## α-copper indium diselenide, -3% strain applied along the [001] axis
MACE-MPA-0+D3(BJ) (machine-learned potential) results
cell volume per atom: 24.3 A^3/atom
expt.: unstrained CuInSe2 (I-42d): volume 24.24 Å³/atom (diffraction)

## LiZnAlF6 (#149)
PW91 results
cell volume per atom: 10.5 A^3/atom

## IrCo2NiCu4 (#123)
PET-OMat-S (machine-learned potential) results
cell volume per atom: 11.8 A^3/atom

## HfSi (Cmmm)
DFT (PBEsol) results
cell volume per atom: 16.9 A^3/atom
expt.: HfSi (Pnma): volume 16.97 Å³/atom (diffraction)